First-principles data

SrMg2Bi2 (I4/mmm), +2% biaxial strain in the (001) plane
functional: HSE06 hybrid DFT
atomic volume: 32.0 A^3/atom

CaSn2As (P4/mmm)
functional: r2SCAN meta-GGA
E_form: -0.39 eV/atom

Cd3ZnO4 (P-43m), +1% biaxial strain in the (110) plane
functional: HSE06 hybrid DFT
computed lowest direct bandgap: 1.197 eV
E_strained − E_unstrained: 1.433 meV/atom
half-trace of the in-plane stress tensor (compression negative): 1.535 GPa
experiment: unstrained Cd3ZnO4 (alloy, Fm-3m): optical gap = 2.8 eV

AlGa3Se4F4 (P3m1)
functional: HSE06+D3(BJ)
me*: 0.23 m0

YGaAl2 (P4/mmm)
functional: MACE-MPA-0 (machine-learned potential)
G_VRH: 53.17 GPa
VRH-averaged elastic modulus E: 126.5 GPa
single-crystal elastic constant C11: 129.9 GPa
single-crystal elastic constant C12: 43.30 GPa
single-crystal elastic constant C13: 36.30 GPa
single-crystal elastic constant C33: 121.0 GPa

HgTlAlSeTe3 (P1)
functional: r2SCAN meta-GGA
atomic volume: 33.1 A^3/atom

SnSeTe (P-3m1)
functional: HSE06 hybrid DFT
density of states within about 0.2 eV of the Fermi energy: 0.381 states/eV per atom

HfTiSi2C4 (P3m1)
functional: HSE06 hybrid DFT
E_form: -0.10 eV/atom